First-principles data

La2GeSiO7 (Cm) | r²SCAN+D3(BJ)-ATM | m_e* 0.55 m0
Y2FeCo3B4 (C222), under uniaxial strain of +2.4% in the [001] direction | GGA-PBEsol | calculated bandgap energy 0.00 eV
magnesium germanium nitride (P3m1) | PET-OMat-S (machine-learned potential) | elastic stiffness c44 57.31 GPa | isotropic Poisson ratio (VRH) 0.262 | polycrystalline longitudinal sound velocity 7.232 km s⁻¹ | v_t (polycrystal) 4.107 km s⁻¹ | Θ_D (elastic) 588.3 K
W2Mo2S7Se (Pm), -1% equibiaxial strain in (001) | GFN1-xTB (tight binding) (remark: doubtful: it relaxed to a cell whose proportions differ from the given one's by over 8%) | V/N 17.1 A^3/atom
Cs2LiInCl6 (R-3m), -1.6% equibiaxial strain in (0001) | r²SCAN | unit cell dimension a 7.219 angstrom | lattice parameter c 36.57 angstrom | density 3.624 g/cm³ | mean nearest-neighbour (NN) spacing 2.745 angstrom | minimum first-shell coordination distance d_min of In 2.522 angstrom | distance from In to its farthest first-shell neighbor 2.526 angstrom [expt.: unstrained Cs2LiInCl6 (R-3m): a = 7.318, c = 36.24 Å (diffraction)]
IrCu6Al (R-3m), -3% equibiaxial strain in (0001) | MACE-MPA-0 (machine-learned potential) | V/N 12.2 A^3/atom
nickelous bromide, atomically thin sheet | DFT-LDA (remark: without LO-TO splitting) | highest Γ-point phonon frequency 220 cm^-1
Mg2TiGeO6 (R3), +0.8% uniaxial strain along [0001] | MACE-MPA-0 (machine-learned potential) | V/N 10.4 A^3/atom
HfTiSiGe (Pmma) | r²SCAN | ΔH_f -0.44 eV per atom
SnHfO4 (Cmmm) | r²SCAN (remark: doubtful: two programs disagree under PBEsol; without LO-TO splitting) | highest Γ-point phonon frequency 785 cm^-1
dimagnesium silicate (I4/mmm), at a pressure of 10 GPa | GGA-PBE | V/N 8.9 A^3/atom [expt.: Mg2SiO4 (Pnma) at ambient pressure: volume = 10.37 Å³/atom (diffraction)]
Cs2PdC2 (P-3m1) | rSCAN (remark: doubtful) | m_e* 0.47 m0
LiCrSSe (Cm) | PET-OMat-S (machine-learned potential) | ΔH_f -0.92 eV per atom
silicon(IV) selenide (I-42d), same cell size and shape as SiS2 | GGA-PBE | mean nearest-neighbour (NN) spacing 2.279 angstrom | average Se-site bond length (2 nearest neighbors) 2.279 angstrom
zinc-blende cadmium monosulfide (F-43m) | Stillinger-Weber (force field) | V/N 24.8 A^3/atom [expt.: volume = 24.81 Å³/atom (diffraction)]
HfSiO4 (R-3m), +0.75% biaxial strain in the (0001) plane | GGA-PBE | V/N 23.5 A^3/atom [expt.: unstrained HfSiO4 (I41/amd): volume = 10.73 Å³/atom (diffraction)]
SnPt2Se6 (P-3m1), same cell size and shape as SnPt2S6 | PBE+D3(BJ) | mean nearest-neighbour (NN) spacing 2.540 angstrom | average Se-site bond length (3 nearest neighbors) 2.542 angstrom
TiRu (Pm-3m), same cell size and shape as ZrRu | DFT-LDA (remark: doubtful) | mean carrier speed at the Fermi energy 5.209 10⁵ m/s
Rh2CoNiAl4 (P4/mmm) | GGA-PBEsol | unit cell dimension a 5.827 angstrom | lattice parameter c 2.928 angstrom | density 7.205 g/cm³ | mean nearest-neighbour (NN) spacing 2.520 angstrom
Mg4SnSiO8 (F-43m), +3% equibiaxial strain in (001) | GGA-PBE | static ε_r 11.5
ZrPtS4 (P-1) | rev-vdW-DF2 (remark: doubtful: it includes the strain energy of another functional's geometry) | configurational energy (P2/m ordering taken as zero) -37.17 meV/atom
RhPtGa2 (P4/mmm) | SevenNet-l3i5 (machine-learned potential) | elastic stiffness c11 170.3 GPa | elastic stiffness c12 183.3 GPa | elastic stiffness c13 139.1 GPa | elastic stiffness c33 223.7 GPa | elastic stiffness c44 12.70 GPa
Ag2AuCl3 (P-3m1) | PET-OMat-S (machine-learned potential) | minimum optical phonon frequency ω_min at the Γ point (imaginary modes negative) -89.28 cm^-1
Hf2Zr2C3N (R-3m), +1.6% equibiaxial strain in (10-10) | GGA-PBE | density of states N(E) averaged over approximately E_F ± 0.2 eV 0.176 states/eV per atom | total energy per atom referenced to zero strain 10.21 meV/atom | average in-plane stress (σ_xx + σ_yy)/2 (tensile > 0) 7.986 GPa